Calculated properties

AgBC4P4 [P-43m] was studied in DFT (r2SCAN), where its low-frequency dielectric constant equals 3.9. AgCNS [R3m] (+1% uniaxial strain along [1-100]) was studied in DFT (r2SCAN), where its low-frequency dielectric constant equals 6.3. Within DFT-PBEsol, InNbO4 [C2/m] is found to have a low-frequency dielectric constant of 19.4. Within DFT-PBEsol, Au2GeSSe2 [Cmc21] (remark: doubtful) is found to have a low-frequency dielectric constant of 9.2. Within DFT-PBEsol, SnNb2O6 [C2/c] (-1.5% biaxial strain in the (001) plane) is found to have a low-frequency dielectric constant of 68.5. Within DFT (r2SCAN), GeO8Sn3 [Immm] is found to have a low-frequency dielectric constant of 12.5. CdMg2Te3 [Cmc21] was studied in DFT (r2SCAN), where its low-frequency dielectric constant equals 8.2. Within DFT (r2SCAN), LuYTa2O8 [P2] is found to have a low-frequency dielectric constant of 16.8. Within DFT-PBEsol, C6HfSi2Ti3 [P3m1] (+1.5% biaxial strain in the (0001) plane, other dimensions held) (remark: doubtful) is found to have a low-frequency dielectric constant of 24.5. Within r2SCAN+D4, ClF2K [R-3m] is found to have a low-frequency dielectric constant of 5.9. Mg3STe3Zn [R3m] was studied in DFT (r2SCAN), where its low-frequency dielectric constant equals 8.1. When unstrained Mg2O7V2 (P-1) is measured, the static permittivity is 10.5 (polycrystal, microwave dielectric measurement). triclinic Mg2O7V2 (+1.6% uniaxial strain along [100]) was studied in DFT (r2SCAN), where its low-frequency dielectric constant equals 12.0. Within DFT-PBEsol, CsKAuP [P21/m] (remark: doubtful) is found to have a low-frequency dielectric constant of 13.8. Mg2Na2PSb [P4/nmm] (2 + 2 superlattice) was studied in DFT-PBEsol (remark: doubtful: two programs disagree under PBEsol), where its low-frequency dielectric constant equals 18.3. CaFH2Rb [P4/mmm] (+1.6% uniaxial strain along [100]) was studied in r2SCAN+D4, where its low-frequency dielectric constant equals 10.6. Rb2BiSbO4 [C2] (+1.5% uniaxial strain along [100]) was studied in DFT (r2SCAN), where its low-frequency dielectric constant equals 10.7.